Within r²SCAN, Ra2BaI3F3 in P4/nmm (remark: without LO-TO splitting) is found to have an ω_max(Γ) of 291 1/cm.

Within r2SCAN+rVV10, La2O2(SO4) in #15 (remark: without LO-TO splitting) is found to have an ω_max(Γ) of 1148 1/cm.

Within r²SCAN, KBaScF6 in #44 (remark: without LO-TO splitting) is found to have an ω_max(Γ) of 452 1/cm.

Within r²SCAN, Y2Ti3MoO12 in #2 (remark: without LO-TO splitting) is found to have an ω_max(Γ) of 896 1/cm.

NaSbP2Se6 in P21 was studied in r2SCAN+rVV10 (remark: without LO-TO splitting), where its ω_max(Γ) equals 514 1/cm.

Within r2SCAN+rVV10, NaGaSeS in #69 (remark: without LO-TO splitting) is found to have an ω_max(Γ) of 376 1/cm.

β-Ca2SiO4 in P21/c was studied in r²SCAN (remark: without LO-TO splitting), where its ω_max(Γ) equals 992 1/cm.

Within r²SCAN, Rb2KLuF6 in P21/c (remark: without LO-TO splitting) is found to have an ω_max(Γ) of 482 1/cm.

Within r²SCAN, CuAu-ordered CuInS2 in P-4m2 (remark: without LO-TO splitting) is found to have an ω_max(Γ) of 306 1/cm. When CuInS2 (I-42d) is measured, the highest zone-centre phonon is 328 cm⁻¹ (infrared spectroscopy).

Within r²SCAN, CsVB2O6 in #9 (remark: without LO-TO splitting) is found to have an ω_max(Γ) of 1444 1/cm.

GeO(SO4) in #15 was studied in r2SCAN+D4 (remark: without LO-TO splitting), where its ω_max(Γ) equals 1174 1/cm.

PtZrSe4 in #13 was studied in r2SCAN+rVV10 (remark: without LO-TO splitting), where its ω_max(Γ) equals 255 1/cm.

Within r2SCAN+rVV10, Sn3SeI2Br2 in P-3m1 (remark: without LO-TO splitting) is found to have an ω_max(Γ) of 163 1/cm.

Within r²SCAN, LiSrBr3 in #194 (remark: without LO-TO splitting) is found to have an ω_max(Γ) of 232 1/cm.

BaSi2B2O8 in #147 was studied in r²SCAN (remark: without LO-TO splitting), where its ω_max(Γ) equals 1298 1/cm.

CuScOS in #129 was studied in r²SCAN (remark: without LO-TO splitting), where its ω_max(Γ) equals 592 1/cm.

DySBr in #59 was studied in r2SCAN+D4 (remark: without LO-TO splitting), where its ω_max(Γ) equals 311 1/cm.

Ti2(CN2)N2 in #164 was studied in r2SCAN+rVV10 (remark: without LO-TO splitting), where its ω_max(Γ) equals 2101 1/cm.

Within r2SCAN+rVV10, TlAlTe2 in I4/mcm (remark: without LO-TO splitting) is found to have an ω_max(Γ) of 342 1/cm.

Within r2SCAN+rVV10, HgPO2F2 in #2 (remark: without LO-TO splitting) is found to have an ω_max(Γ) of 1245 1/cm.

K2MoO4 in C2/m was studied in r2SCAN+rVV10 (remark: without LO-TO splitting), where its ω_max(Γ) equals 914 1/cm.

Within r²SCAN, CsLuO2 in #160 (remark: without LO-TO splitting) is found to have an ω_max(Γ) of 482 1/cm.

Within r²SCAN, TlCu3S2 in C2/m (remark: without LO-TO splitting) is found to have an ω_max(Γ) of 328 1/cm.

Within r²SCAN, Ag2PbBr4 in #12 (remark: without LO-TO splitting) is found to have an ω_max(Γ) of 142 1/cm.